When PtS₂SnTe₂ in P2/m, No. 10 (+0.75% equibiaxial strain in (001)) is calculated with PBEsol, the density of states within about 0.2 eV of the Fermi energy is 0.234 states/eV per atom, the strain-induced change in total energy is 0.487 meV atom⁻¹ and the mean in-plane stress (negative in compression) is 0.552 GPa.
We ran PBEsol on Rb4TiPtBr12 in P-3m1 (+1.6% biaxial strain in the (0001) plane) and found that its perpendicular strain ε_⊥ along the (0001) normal is -0.370 %.
We ran PBE+U on Ca₂LuNi₃O₇ in Pmmm, No. 47 and found that its highest spin magnetic moment among all atomic sites is 1.640 μ_B.
We ran PET-OMat-S+D3(BJ) (machine-learned potential) on ordered In₀.₄Al₀.₆As in R3m, No. 160 (-1.5% equibiaxial strain in (0001)) and found that its volume per atom is 24 Å³/atom.
When FeMnPt₆ in P4/mmm, No. 123 is calculated with BLYP, the calculated bandgap is 0.0 eV.
When L12 LaPd3 in Pm-3m is calculated with r²SCAN+SOC, the incompressibility is 119 GPa.
When ordered Sc₀.₅In₀.₅N in P4/mmm, No. 123 (+1% [110] uniaxial strain, lateral dimensions fixed) is calculated with r²SCAN (remark: doubtful), the directional harmonic mean hole mass ⟨1/m_h*⟩⁻¹ is 0.599 mₑ.
Experimentally, Fe (fcc, Fm-3m) has a saturation moment per atom of 2.5 μB (film, metastable fcc, epitaxial, high-spin, lattice constant 3.65 A). When austenite (Fe) is calculated with PBEsol (remark: not the ground state), the magnetic moment is 0.0 μB per atom.
When AlNbO₄ in Pnc2, No. 30 (-0.75% equibiaxial strain in (100)) is calculated with MACE-MPA-0 (machine-learned potential), the strain-induced change in total energy is 1.249 meV atom⁻¹ and the mean in-plane stress (negative in compression) is -2.569 GPa.
When La₂LuO₆Y in P3m1, No. 156 is calculated with AM05, the directional harmonic mean hole mass ⟨1/m_h*⟩⁻¹ is 1.095 mₑ.
When In4Al2As5Sb in Cm is calculated with r²SCAN0, the calculated bandgap is 1.3 eV.
We ran PBE on C₂CrMo in R3̄m, No. 166 (+2% (0001) biaxial strain, out-of-plane dimension fixed) and found that its magnetic moment is 0.4 μB per atom.
We ran r²SCAN on HfO₈Ti₂W in Pm, No. 6 (-4.5% [100] uniaxial strain, lateral dimensions fixed) and found that its mean nearest-neighbor separation is 1.945 Å, its minimum first-shell coordination distance d_min of W is 1.876 Å and its maximum first-shell bond length around tungsten is 2.024 Å.
We ran HSE06 on Ga₂In₂SSe₃ in P3m1, No. 156 (-3% equibiaxial strain in (0001)) and found that its calculated direct band gap is 2.006 eV.
Measurements on AlAs (zinc blende, F-43m) find a highest zone-centre phonon of 363 cm⁻¹ (Raman). When wurtzite AlAs is calculated with RPBE (remark: without LO-TO splitting), the highest Γ-point phonon frequency is 345 cm⁻¹.
When In₃O₆Sc in R3̄, No. 148 is calculated with PBE, the volumetric mass density is 6.228 g/cm^3, the mean nearest-neighbor separation is 2.126 Å, the unit cell dimension a is 5.526 Å and the lattice constant c is 29.36 Å.